Calculated properties

* ZnO (Pm-3n): vdW-DF3-opt2 calculated largest energy gap near the Fermi level 0.936 eV, calculated occupied-unoccupied gap 0.936 eV; vs experimental value: ZnO (P63mc): band gap = 3.35 eV (300 K)
* double perovskite LiLa2MoO6, neutral Mo vacancy (VMo), supercell of 40 atoms: r2SCAN (remark: doubtful) calculated largest energy gap near the Fermi level 1.391 eV
* SnGe4Se2Te3 (R3m), Bi substituting for Se (site 1 of 2), 1 in 8: HSE06 calculated largest energy gap near the Fermi level 0.215 eV, calculated occupied-unoccupied gap 0.000 eV
* TaO2 (I41/a), Nb substituting for Ta, 1 in 8: r2SCANh calculated largest energy gap near the Fermi level 2.075 eV, calculated occupied-unoccupied gap 0.830 eV; vs experimental value: TaO2 (P42/mnm): band gap = 0.3 eV (film, spectroscopic ellipsometry)
* La1 O5 Si1 Y1 (Pc, #7): MGGAC calculated largest energy gap near the Fermi level 5.619 eV, calculated occupied-unoccupied gap 5.619 eV
* MgFe2O4 (P2/m): r2SCANh calculated largest energy gap near the Fermi level 3.596 eV, calculated occupied-unoccupied gap 3.596 eV, largest on-site spin moment 3.744 Bohr magnetons; vs experimental value: MgFe2O4 (spinel, Fd-3m): ordered moment = 2.48 μB (for Fe, Fe3+ on octahedral B site, 14 mol% Mg on A sites, neutron diffraction)
* anticotunnite lithium oxide, substitutional P impurity at the O site (PO), with 6.25% phosphorus: HISS calculated largest energy gap near the Fermi level 4.210 eV, calculated occupied-unoccupied gap 2.333 eV, net magnetic moment of the simulation cell (spin only) 1 Bohr magnetons, largest on-site spin moment 0.428 Bohr magnetons; vs experimental value: undoped Li2O (Fm-3m): band gap = 8.0 eV (single crystal)
* RbKLi2Se2 (P4mm): HSE06 calculated largest energy gap near the Fermi level 3.402 eV, calculated occupied-unoccupied gap 3.402 eV